Computed values

GaBNP [Pmc21]; r2SCAN+D3(BJ); calculated widest gap near the Fermi level 0.775 eV; calculated gap between filled and empty levels 0.775 eV
B-ditantalum pentoxide; HSE06; calculated widest gap near the Fermi level 4.730 eV; calculated gap between filled and empty levels 4.730 eV; vs measured: Ta2O5 (phase not stated): band gap 3.9 eV
Sb2Se2Te [R3m]; SCAN; calculated widest gap near the Fermi level 0.505 eV; calculated gap between filled and empty levels 0.505 eV
zinc orthosilicate-II, H_O center, 1 in every 16 substituted; CAM-B3LYP (remark: doubtful); calculated widest gap near the Fermi level 3.992 eV; vs measured: undoped Zn2SiO4 (willemite, R-3): band gap 5.4 eV
Al6PAs5 [C222], neutral As vacancy (site 3 of 3), 48-atom cell; HSE06; calculated widest gap near the Fermi level 0.754 eV; calculated gap between filled and empty levels 0.599 eV; net spin moment of the cell 1 μB; largest spin moment on one atom 0.065 μB
H2MnP2O7 [C2/c], Ge_P center, 1 in every 8 substituted; HSE06; calculated widest gap near the Fermi level 2.100 eV; calculated gap between filled and empty levels 1.275 eV; net spin moment of the cell 19 μB; largest spin moment on one atom 4.376 μB
Sn3S4Se2 [P3m1], Cl substituting for Se (site 1 of 2), 1 in 14; r2SCAN+D3(BJ); calculated widest gap near the Fermi level 1.044 eV; calculated gap between filled and empty levels 0.000 eV
ζ-V2O5 [C2/m], neutral H interstitial, 42-atom cell; r2SCAN+D3(BJ)-ATM; calculated widest gap near the Fermi level 1.423 eV; calculated gap between filled and empty levels 0.000 eV; vs measured: undoped V2O5 (orthorhombic alpha-V2O5, Pmmn): optical gap 2.47 eV (powder, UV-Vis absorption)
AgCu2PS4 [Pmn21], Se substituting for S (site 1 of 3), 1 in 16; HSE06; calculated widest gap near the Fermi level 2.309 eV; calculated gap between filled and empty levels 2.309 eV
BiKSe2 [R3m], V_Se^{×} center (site 1 of 2), supercell of 28 atoms; r2SCAN0; calculated widest gap near the Fermi level 2.144 eV; calculated gap between filled and empty levels 2.144 eV; vs measured: undoped BiKSe2 (R-3m): band gap 1.09 eV (powder, diffuse reflectance)
ordered Rb2Se0.5Te0.5 [R-3m], Se_Te^{×} center, supercell of 24 atoms; HSE06; calculated widest gap near the Fermi level 2.518 eV; calculated gap between filled and empty levels 2.518 eV
MgAl2O4 [Cmcm], P substituting for Mg, 25% P; HSE06; calculated widest gap near the Fermi level 2.513 eV; calculated gap between filled and empty levels 2.513 eV; net spin moment of the cell 1 μB; largest spin moment on one atom 0.254 μB
SnGa2MgN4 [Pm], V_Ga^{×} center (site 2 of 2), supercell of 32 atoms; MS-PBEl; calculated widest gap near the Fermi level 0.759 eV; calculated gap between filled and empty levels 0.759 eV
AlGaMg3N4 [Cc]; HSE06; calculated widest gap near the Fermi level 3.308 eV; calculated gap between filled and empty levels 3.308 eV
CaAl2O4 [P21/m], Ti substituting for Al (site 2 of 2), 1 in 16; HSE06; calculated widest gap near the Fermi level 3.308 eV; calculated gap between filled and empty levels 2.931 eV; net spin moment of the cell 1 μB; largest spin moment on one atom 0.713 μB
Mn2RaO3 [C2/m], Fe_Mn center, 1 in every 12 substituted; HSE06 (remark: doubtful); calculated widest gap near the Fermi level 2.097 eV
α-Ga2O3 [R-3c], Ge substituting for O, 1 in 24; PBE0; calculated widest gap near the Fermi level 3.066 eV; calculated gap between filled and empty levels 3.066 eV; vs measured: undoped Ga2O3 (α, corundum, R-3c): band gap 5.1 eV
Hf3GeO8 [P2/m], H_i^{×} center, supercell of 24 atoms; PBEsol; calculated widest gap near the Fermi level 2.652 eV; calculated gap between filled and empty levels 0.000 eV
Al3N2P [I-4m2], neutral Al vacancy (next to 4 N), 54-atom cell; TM; calculated widest gap near the Fermi level 0.393 eV; calculated gap between filled and empty levels 0.000 eV
CrCu2Se4, two-dimensional crystal; HISS; calculated widest gap near the Fermi level 1.313 eV; calculated gap between filled and empty levels 1.313 eV
rocksalt gallium mononitride [Fm-3m], Ru_Ga center, 1 in every 16 substituted; HSE06 (remark: doubtful); calculated widest gap near the Fermi level 0.734 eV; vs measured: undoped GaN (2H, P63mc): band gap 3.39 eV (300 K)
chalcopyrite CdSnP2 [I-42d], F substituting for P, 1 in 16; DD-r2SCANH; calculated widest gap near the Fermi level 1.202 eV; calculated gap between filled and empty levels 1.202 eV; vs measured: undoped CdSnP2 (I-42d): band gap 1.17 eV
rhombohedral potassium metaniobate [R3m], Cd_Nb center, 1 in every 7 substituted; DD-PBE0; calculated widest gap near the Fermi level 3.234 eV; calculated gap between filled and empty levels 1.099 eV; net spin moment of the cell 3 μB; largest spin moment on one atom 0.616 μB
CuNa2As [Cmcm]; DD-RSH-CAM; calculated widest gap near the Fermi level 1.543 eV; calculated gap between filled and empty levels 1.543 eV